First-principles data

PdNi$_{2}$Al in P4/mmm, #123; PBEsol; density of states within about 0.2 eV of the Fermi level: 0.887 states/eV per atom; mean Fermi velocity: 2.607 10⁵ m/s; spin polarisation near the Fermi level: -38.89 %; largest spin moment on one atom: 0.306 μB
KNaMg2As2 in P4mm; PBEsol (remark: doubtful); hole mass (harmonic mean over directions): 0.298 m_e
Hf$_{2}$TaReS$_{4}$Se$_{4}$ in C2/m, #12; rVV10; formation energy: -1.0 eV per atom
Bi2Te3 in Pnma; PET-OMAD-S+D3(BJ) (machine-learned potential); volume: 31 Å³ per atom [observed: Bi2Te3 (R-3m): volume 33.87 Å³/atom (diffraction)]
AuAg$_{4}$ in I4/m, #87, at 10 GPa; mBEEF; density of states within about 0.2 eV of the Fermi level: 0.243 states/eV per atom
Li2CrOF5 in Cm; MVS; net magnetic moment: 0.1 μB per atom
ZrMoSi2 in Pmc21; HSE06; volume: 16 Å³ per atom
Zr$_{3}$S$_{2}$Se$_{4}$ in R3, #146; r2SCAN+D3(BJ); computed smallest direct gap: 1.423 eV
orthorhombic SrCuO$_{2}$, +2.4% shear strain between [010] and [001]; HSE06; density of states within about 0.2 eV of the Fermi level: 0.129 states/eV per atom; energy relative to the unstrained cell: 2.034 meV/atom; shear stress: 1.895 GPa
pyrite-type MgSe$_{2}$ in Pa-3, #205; r2SCAN; density: 4.480 g/cm³; mean distance to the nearest neighbour: 2.493 Å; lattice constant a: 6.465 Å; mean distance from Se to its nearest neighbour: 2.378 Å
Mg$_{4}$PAsI$_{2}$ in P2/m, #10; HSE06; volume: 24 Å³ per atom
K3F2Cl in P-3m1; r2SCAN; mean electron effective mass: 0.53 electron masses
Ga$_{3}$NPSb in P3m1, #156, at 2 GPa; r2SCAN; change in volume: -2.379 %
Na$_{2}$PbGeBr$_{6}$ in R3, #146, at 3 GPa; SevenNet-l3i5 (machine-learned potential); volume: 29 Å³ per atom
ScO$_{2}$ (scandium dioxide) in P-1, #2, +3% uniaxial strain along [001]; HSE06; density of states within about 0.2 eV of the Fermi level: 0.131 states/eV per atom; energy relative to the unstrained cell: 3.006 meV/atom; uniaxial stress, positive in tension: 2.581 GPa
Ca$_{2}$Rh$_{3}$Zn in R-3m, #166; r2SCAN; density of states within about 0.4 eV of the Fermi level: 0.787 states/eV per atom; highest zone-centre vibration of the computed cell: 256.7 cm⁻¹
InN (indium(III) nitride) in F-43m, #216, +1.6% biaxial strain in the (001) plane, other dimensions held; PBEsol; lowest optical phonon at the zone centre (negative if imaginary): 424.6 cm⁻¹
Al4Se5S in P1; PBE0; transverse speed of sound in a polycrystal: 2.526 km/s; elastic Debye temperature: 285.3 K
Fr$_{2}$LiScBr$_{2}$Cl$_{4}$ in I4/mmm, #139; r2SCAN+SOC; volume: 30 Å³ per atom
Ir$_{3}$Mg in Cmmm, #65, on the lattice of Ir3Zn; rVV10; density of states within about 0.2 eV of the Fermi level: 0.821 states/eV per atom; mean Fermi velocity: 4.765 10⁵ m/s
Mg$_{2}$V$_{4}$CN in P-3m1, #164; PBEsol (remark: without LO-TO splitting); highest zone-center phonon frequency: 724 cm⁻¹
CdHgS$_{2}$ in C2, #5, +2.4% biaxial strain in the (010) plane; r2SCAN; strain normal to the (010) plane: -1.743 %
La$_{2}$LuScO$_{6}$ in P-6m2, #187; PBEsol; hole mass (harmonic mean over directions): 1.622 m_e; shear modulus (Hill average): 38.15 GPa; Young's modulus (Hill average): 102.8 GPa; elastic constant C11: 150.0 GPa; elastic constant C12: 98.90 GPa
RbYIn2F6 in R3, at 1.5 GPa; r2SCAN; lowest optical phonon at the zone centre (negative if imaginary): 51.54 cm⁻¹